compound & symmetry & case & functional & remark & result & measured \\
\hline
CaLaNi$_{2}$C$_{6}$ & Fm$\bar{3}$m, no. 225 & constrained to the CaLaNi$_{2}$O$_{6}$ lattice & PBEsol & - & net magnetization 0.00 μB per atom & - \\
Ga$_{3}$B$_{3}$N$_{5}$Sb & P3m1, no. 156 & - & LDA & - & density of states within about 0.4 eV of the Fermi energy 0.092 states/eV per atom & - \\
ordered LuTa$_{0.5}$Nb$_{0.5}$O$_{4}$ & P2, no. 3 & - & MACE-MPA-0 (machine-learned potential) & - & lowest Γ-point phonon frequency excluding acoustic modes (imaginary reported as negative) 84.80 cm^-1 & - \\
ordered WS$_{1.5}$Se$_{0.5}$ & P3m1, no. 156 & +2% [11$\bar{2}$0] uniaxial strain & PBE+D3(BJ) & - & directional harmonic mean hole mass ⟨1/m$_{h}$*⟩⁻¹ 0.657 m₀; strain-induced change in total energy 4.742 meV/atom; axial stress under uniaxial loading (tensile positive) 4.216 GPa & - \\
Pd$_{2}$In & P6$_{3}$/mmc, no. 194 & - & PBEsol & - & density of states within about 0.2 eV of the Fermi energy 0.358 states/eV per atom & - \\
ScInSi$_{2}$O$_{7}$ & C2, no. 5 & - & PBE & doubtful: it includes the strain energy of another functional's geometry & formation energy from the elements -2.66 eV atom⁻¹ & - \\
ordered Sc$_{0.5}$In$_{0.5}$N & P4/mmm, no. 123 & - & LDA & - & formation energy from the elements -1.09 eV atom⁻¹ & - \\
SnCdO$_{2}$ & Pm, no. 6 & constrained to the SnZnO$_{2}$ lattice & PBE & - & density of states within about 0.4 eV of the Fermi energy 0.086 states/eV per atom & - \\
CuMnSb & I$\bar{4}$m2, no. 119 & - & vdW-DF-cx & - & net magnetization 0.00 μB per atom & - \\
bismuth scandate & Pm$\bar{3}$m, no. 221 & constrained to the BiRuO$_{3}$ lattice & PBEsol & - & mean nearest-neighbour distance 2.127 angstrom; mean Sc-site bond distance (CN = 6) 1.964 angstrom & - \\
Co & Fm-3m & - & PBE & - & compression modulus 219 GPa & bulk modulus 187 GPa (fcc) \\
face-centered cubic copper & - & - & LDA & - & polycrystalline shear wave velocity 2.572 km/s; θ$_{D}$ from the mean sound velocity 388.2 K & transverse speed of sound 2.27 km/s (298 K), Debye temperature 320 K (approximate, rounded value) \\
MoCoAl$_{10}$ & R$\bar{3}$, no. 148 & under uniaxial strain of -1.5% in the [1$\bar{1}$00] direction, other dimensions fixed & EAM (force field) & doubtful: it relaxed to a cell whose proportions differ from the given one's by over 8% & strain-induced change in total energy 1.650 meV/atom; axial stress under uniaxial loading (tensile positive) -2.193 GPa & - \\
BaMnSb$_{2}$ & I4/mmm, no. 139 & -1.5% [001] uniaxial strain & PBEsol & - & mean transverse strain ε$_{trans}$ 0.426 % & - \\
VNbO$_{4}$ & Cmmm, no. 65 & (100) in-plane biaxial strain of -1% & PBE & - & density of states within about 0.2 eV of the Fermi energy 0.535 states/eV per atom; DOS spin polarization near E$_{F}$ 82.92 %; highest spin moment of any atom 1.547 Bohr magnetons; strain-induced change in total energy 3.663 meV/atom; mean in-plane stress σ$_{∥}$ (positive = tensile) -4.971 GPa & - \\
AgCo$_{2}$Ni & I4/mmm, no. 139 & - & PBE & - & density of states within about 0.2 eV of the Fermi energy 1.340 states/eV per atom; avg. Fermi velocity v$_{F}$ 2.528 10⁵ m/s; DOS spin polarization near E$_{F}$ -76.72 %; highest spin moment of any atom 1.772 Bohr magnetons & - \\
In$_{2}$AlN$_{3}$ & P3m1, no. 156 & - & r²SCAN & - & cell volume per atom 13.8 Å3/atom & - \\
calcite-type GaBO3 & R-3c & -1% uniaxial strain along [1-100] & PET-OMAD-S (machine-learned potential) & - & cell volume per atom 8.6 Å3/atom & unstrained GaBO3 (R-3c): volume 8.53 Å³/atom (100 K, diffraction) \\
LiPb2C4 & Amm2 & - & PET-OMAD-S (machine-learned potential) & - & cell volume per atom 19.3 Å3/atom & - \\
NaCuSe & P4/nmm, no. 129 & (110) in-plane biaxial strain of +1.6% & PET-MAD-S 1.6+D3(BJ) (machine-learned potential) & - & lowest Γ-point phonon frequency excluding acoustic modes (imaginary reported as negative) 63.59 cm^-1 & - \\
NbMo$_{5}$N$_{6}$ & C2/m, no. 12 & - & r²SCAN & - & cell volume per atom 10.1 Å3/atom & - \\
ordered Hf$_{0.25}$Zr$_{0.5}$Ti$_{0.25}$O$_{2}$ & C222, no. 21 & (001) in-plane biaxial strain of +1% & PET-OMAD-S (machine-learned potential) & - & strain-induced change in total energy 1.398 meV/atom; mean in-plane stress σ$_{∥}$ (positive = tensile) 1.700 GPa & - \\
KCrBi₂O₇ & C2 & - & PBEsol & - & calculated E$_{g}$ 0.00 eV & - \\
manganese sulfide & Fm$\bar{3}$m, no. 225 & - & PBE & - & cell volume per atom 16.4 Å3/atom & MnS (F-43m): volume 21.95 Å³/atom (diffraction) \\